{"compound": "LuVSe4", "space_group": "I41/a", "method": "PBEsol", "volume [Å3/atom]": 23.5}
{"compound": "NbRhSn", "space_group": "F-43m", "expt.": "volume = 19.21 Å³/atom (diffraction)", "method": "PBEsol", "volume [Å3/atom]": 19.2}
{"compound": "FrCsKLaI6", "space_group": "F-43m", "method": "rev-vdW-DF2", "volume [Å3/atom]": 52.5}
{"compound": "NbMoSi4", "space_group": "C2/m", "system": "at 3 GPa", "method": "SevenNet-l3i5 (machine-learned potential)", "volume [Å3/atom]": 14.0}